With PET-OMat-S+D3(BJ) (machine-learned potential), we obtain for cadmoselite (cadmium(II) selenide) a mean lattice thermal conductivity at 300 K of 7.392 W/(m K), a lattice thermal conductivity across the c axis at 300 K of 6.984 W/(m K), a lattice thermal conductivity along the c axis at 300 K of 8.209 W/(m K) and a mean lattice thermal conductivity at 300 K with a single isotope of each element of 7.607 W/(m K). As measured, it has a thermal conductivity of 6.2 W/(m K) (wurtzite, single crystal), a thermal conductivity of 6.2 W/(m K) (hexagonal, point group 6mm, single crystal, in the basal plane, 293 K) and a thermal conductivity of 6.9 W/(m K) (hexagonal, single crystal, along c).
Calculations on rutile magnesium difluoride (initial symmetry Pnnm) with PET-MAD-S 1.6+D3(BJ) (machine-learned potential) yield a mean lattice thermal conductivity at 300 K of 22.75 W/(m K), a lattice thermal conductivity across the c axis at 300 K of 18.78 W/(m K), a lattice thermal conductivity along the c axis at 300 K of 30.68 W/(m K) and a mean lattice thermal conductivity at 300 K with a single isotope of each element of 23.11 W/(m K). When it is measured, the thermal conductivity is 14.65 W/(m K) (polycrystal, 329 K, hot-pressed), the thermal conductivity is 21 W/(m K) (single crystal, in the basal plane) and the thermal conductivity is 21 W/(m K) (rutile, single crystal, along c, 300 K).
Calculations on 1T-SnSe2 [P-3m1] with rVV10 (remark: doubtful: two programs disagree under rVV10) yield a mean lattice thermal conductivity at 300 K of 3.832 W/(m K), a lattice thermal conductivity along the c axis at 300 K of 1.082 W/(m K) and a mean lattice thermal conductivity at 300 K with a single isotope of each element of 3.881 W/(m K). In the lab, SnSe2 (P-3m1) shows a thermal conductivity of 6.9 W/(m K) (single crystal, in the basal plane, 300 K, laser flash) and a thermal conductivity of 0.9 W/(m K) (single crystal, along c, 300 K, laser flash).
With PET-OMAD-S (machine-learned potential), we obtain for BeZnSe2 [P-4m2] a mean lattice thermal conductivity at 300 K of 23.51 W/(m K), a lattice thermal conductivity across the c axis at 300 K of 25.91 W/(m K), a lattice thermal conductivity along the c axis at 300 K of 18.72 W/(m K) and a mean lattice thermal conductivity at 300 K with a single isotope of each element of 26.15 W/(m K).
Calculations on CdZn2Te3 [P3m1] with PET-OMat-S+D3(BJ) (machine-learned potential) yield a mean lattice thermal conductivity at 300 K of 3.284 W/(m K), a lattice thermal conductivity across the c axis at 300 K of 3.630 W/(m K), a lattice thermal conductivity along the c axis at 300 K of 2.594 W/(m K) and a mean lattice thermal conductivity at 300 K with a single isotope of each element of 3.340 W/(m K).
With PET-OMat-S (machine-learned potential), we obtain for antifluorite disodium telluride a mean lattice thermal conductivity at 300 K of 2.839 W/(m K) and a mean lattice thermal conductivity at 300 K with a single isotope of each element of 2.859 W/(m K).
With PET-OMAD-S+D3(BJ) (machine-learned potential), we obtain for GaAl4P5 [I-4] (biaxial ε_∥ = -0.8%, (001) plane) a mean lattice thermal conductivity at 300 K of 34.16 W/(m K), a lattice thermal conductivity across the c axis at 300 K of 34.67 W/(m K), a lattice thermal conductivity along the c axis at 300 K of 33.14 W/(m K) and a mean lattice thermal conductivity at 300 K with a single isotope of each element of 34.70 W/(m K).
Calculations on YTaN2O [Pmc2_1] with r2SCAN (remark: doubtful) yield a mean lattice thermal conductivity at 300 K of 3.222 W/(m K) and a mean lattice thermal conductivity at 300 K with a single isotope of each element of 3.223 W/(m K).
With PET-MAD-S 1.6 (machine-learned potential), we obtain for CdZnSSe [P63mc] a mean lattice thermal conductivity at 300 K of 9.710 W/(m K), a lattice thermal conductivity across the c axis at 300 K of 10.76 W/(m K), a lattice thermal conductivity along the c axis at 300 K of 7.620 W/(m K) and a mean lattice thermal conductivity at 300 K with a single isotope of each element of 10.13 W/(m K).
Calculations on Cd3MgS2Te2 [R3m] with PBEsol (remark: doubtful) yield a mean lattice thermal conductivity at 300 K of 3.015 W/(m K) and a mean lattice thermal conductivity at 300 K with a single isotope of each element of 3.070 W/(m K).
With r2SCAN, we obtain for SiSeS [I2_12_12_1] a mean lattice thermal conductivity at 300 K of 8.089 W/(m K) and a mean lattice thermal conductivity at 300 K with a single isotope of each element of 8.401 W/(m K).
With r2SCAN, we obtain for Li2MgCdSb2 [P-4m2] a mean lattice thermal conductivity at 300 K of 3.625 W/(m K), a lattice thermal conductivity across the c axis at 300 K of 3.977 W/(m K), a lattice thermal conductivity along the c axis at 300 K of 2.923 W/(m K) and a mean lattice thermal conductivity at 300 K with a single isotope of each element of 3.682 W/(m K).
With PET-MAD-S 1.6 (machine-learned potential), we obtain for ScAlN2 [P-4m2] (at 4 GPa) a mean lattice thermal conductivity at 300 K of 94.23 W/(m K), a lattice thermal conductivity across the c axis at 300 K of 107.1 W/(m K), a lattice thermal conductivity along the c axis at 300 K of 68.47 W/(m K) and a mean lattice thermal conductivity at 300 K with a single isotope of each element of 94.30 W/(m K).
Calculations on gallium(III) antimonide-I with PET-OMAD-S+D3(BJ) (machine-learned potential) yield a mean lattice thermal conductivity at 300 K of 27.87 W/(m K) and a mean lattice thermal conductivity at 300 K with a single isotope of each element of 28.62 W/(m K). Measurements on it find a thermal conductivity of 33 W/(m K) (zincblende, 298 K).
With PET-OMAD-S (machine-learned potential), we obtain for GaAl2P2As [P3m1] a mean lattice thermal conductivity at 300 K of 37.16 W/(m K), a lattice thermal conductivity across the c axis at 300 K of 40.98 W/(m K), a lattice thermal conductivity along the c axis at 300 K of 29.52 W/(m K) and a mean lattice thermal conductivity at 300 K with a single isotope of each element of 37.65 W/(m K).
Calculations on SrCaTe2 [P4/mmm] with PET-MAD-S 1.6+D3(BJ) (machine-learned potential) yield a mean lattice thermal conductivity at 300 K of 7.776 W/(m K), a lattice thermal conductivity across the c axis at 300 K of 7.994 W/(m K), a lattice thermal conductivity along the c axis at 300 K of 7.340 W/(m K) and a mean lattice thermal conductivity at 300 K with a single isotope of each element of 7.952 W/(m K).
With r2SCAN, we obtain for In3GaBi4 [I-42m] (remark: doubtful: two programs disagree under PBEsol; metallic, and in good metals electrons carry most of the heat; the lattice part leaves out scattering by electrons, so may be too high) a mean lattice thermal conductivity at 300 K of 6.585 W/(m K), a lattice thermal conductivity across the c axis at 300 K of 6.883 W/(m K), a lattice thermal conductivity along the c axis at 300 K of 5.990 W/(m K) and a mean lattice thermal conductivity at 300 K with a single isotope of each element of 6.590 W/(m K).
With r2SCAN, we obtain for Pb3SnTe4 [C2/m] a mean lattice thermal conductivity at 300 K of 0.748 W/(m K) and a mean lattice thermal conductivity at 300 K with a single isotope of each element of 0.749 W/(m K).
With PET-OMat-S (machine-learned potential), we obtain for KZnP [P4/nmm] a mean lattice thermal conductivity at 300 K of 2.646 W/(m K), a lattice thermal conductivity across the c axis at 300 K of 3.338 W/(m K), a lattice thermal conductivity along the c axis at 300 K of 1.260 W/(m K) and a mean lattice thermal conductivity at 300 K with a single isotope of each element of 2.669 W/(m K).
With PET-MAD-S 1.6 (machine-learned potential), we obtain for wulfenite (lead molybdenum oxide) a mean lattice thermal conductivity at 300 K of 1.224 W/(m K), a lattice thermal conductivity across the c axis at 300 K of 1.306 W/(m K), a lattice thermal conductivity along the c axis at 300 K of 1.060 W/(m K) and a mean lattice thermal conductivity at 300 K with a single isotope of each element of 1.228 W/(m K). Experiment gives PbMoO4 (I41/a) a thermal conductivity of 1.5 W/(m K) (same along a and c) and a thermal conductivity of 1.5 W/(m K) (along c).
Calculations on fluorite calcium difluoride with PET-MAD-S 1.6 (machine-learned potential) yield a mean lattice thermal conductivity at 300 K of 8.657 W/(m K) and a mean lattice thermal conductivity at 300 K with a single isotope of each element of 8.696 W/(m K). As measured, CaF2 (Fm-3m) has a thermal conductivity of 10 W/(m K) (295 K).
With PBEsol, we obtain for LiVOsPb [F-43m] (remark: doubtful: two programs disagree under PBEsol) a mean lattice thermal conductivity at 300 K of 3.242 W/(m K) and a mean lattice thermal conductivity at 300 K with a single isotope of each element of 3.251 W/(m K).
Calculations on antiperovskite Mg3NSb with PET-MAD-S 1.6 (machine-learned potential) yield a mean lattice thermal conductivity at 300 K of 7.958 W/(m K) and a mean lattice thermal conductivity at 300 K with a single isotope of each element of 8.149 W/(m K).
Calculations on gallium monosulfide [R-3m] ([0001] axis strained uniaxially by -0.5%) with PET-OMat-S+D3(BJ) (machine-learned potential) yield a mean lattice thermal conductivity at 300 K of 19.08 W/(m K), a lattice thermal conductivity across the c axis at 300 K of 26.98 W/(m K), a lattice thermal conductivity along the c axis at 300 K of 3.278 W/(m K) and a mean lattice thermal conductivity at 300 K with a single isotope of each element of 19.93 W/(m K). As measured, unstrained GaS (P63/mmc) has a thermal conductivity of 10 W/(m K) (single crystal, in the basal plane, 295 K, steady-state heat flow).
With PET-OMat-S (machine-learned potential), we obtain for Cd2Zn3O5 [I-4m2] a mean lattice thermal conductivity at 300 K of 14.91 W/(m K), a lattice thermal conductivity across the c axis at 300 K of 17.96 W/(m K) and a mean lattice thermal conductivity at 300 K with a single isotope of each element of 15.74 W/(m K).
Calculations on MgCdTe2 [P-4m2] (+3% biaxial strain in the (001) plane) with PET-MAD-S 1.6 (machine-learned potential) yield a mean lattice thermal conductivity at 300 K of 6.870 W/(m K), a lattice thermal conductivity across the c axis at 300 K of 7.268 W/(m K), a lattice thermal conductivity along the c axis at 300 K of 6.075 W/(m K) and a mean lattice thermal conductivity at 300 K with a single isotope of each element of 7.074 W/(m K).
With PET-MAD-S 1.6 (machine-learned potential), we obtain for Mg2SeTe [I-42d] (at 4.5 GPa) a mean lattice thermal conductivity at 300 K of 6.912 W/(m K), a lattice thermal conductivity across the c axis at 300 K of 7.014 W/(m K), a lattice thermal conductivity along the c axis at 300 K of 6.707 W/(m K) and a mean lattice thermal conductivity at 300 K with a single isotope of each element of 7.189 W/(m K).
Calculations on baddeleyite-type TiO2 [P21/c] with PET-OMAD-S (machine-learned potential) yield a mean lattice thermal conductivity at 300 K of 10.04 W/(m K) and a mean lattice thermal conductivity at 300 K with a single isotope of each element of 10.09 W/(m K). In experiments on TiO2 (rutile, P42/mnm), the thermal conductivity is 8.3 W/(m K) (298 K, orientation average from single-crystal values).
With PET-OMAD-S+D3(BJ) (machine-learned potential), we obtain for GeSiC2 [P-6m2] ([1-100] axis strained uniaxially by +0.5%) a mean lattice thermal conductivity at 300 K of 37.24 W/(m K), a lattice thermal conductivity across the c axis at 300 K of 54.74 W/(m K), a lattice thermal conductivity along the c axis at 300 K of 2.257 W/(m K) and a mean lattice thermal conductivity at 300 K with a single isotope of each element of 39.13 W/(m K).
Calculations on Ga2AlP3 [I-4m2] with PET-OMat-S+D3(BJ) (machine-learned potential) yield a mean lattice thermal conductivity at 300 K of 47.58 W/(m K), a lattice thermal conductivity across the c axis at 300 K of 51.47 W/(m K) and a mean lattice thermal conductivity at 300 K with a single isotope of each element of 48.89 W/(m K).
Calculations on RbNaMg2As2 [P4mm] with r2SCAN yield a mean lattice thermal conductivity at 300 K of 1.602 W/(m K), a lattice thermal conductivity across the c axis at 300 K of 2.159 W/(m K), a lattice thermal conductivity along the c axis at 300 K of 0.489 W/(m K) and a mean lattice thermal conductivity at 300 K with a single isotope of each element of 1.626 W/(m K).
With PBEsol, we obtain for Hg3SSeTe [P3m1] (remark: doubtful; metallic, and in good metals electrons carry most of the heat; the lattice part leaves out scattering by electrons, so may be too high) a mean lattice thermal conductivity at 300 K of 0.693 W/(m K), a lattice thermal conductivity across the c axis at 300 K of 0.684 W/(m K), a lattice thermal conductivity along the c axis at 300 K of 0.711 W/(m K) and a mean lattice thermal conductivity at 300 K with a single isotope of each element of 0.694 W/(m K).